We ran RPBE on Rb2WCl6 [Fm-3m] and found that its volume is 34.0 Å³/atom. When it is measured, the volume is 27.42 Å³/atom (293 K, diffraction).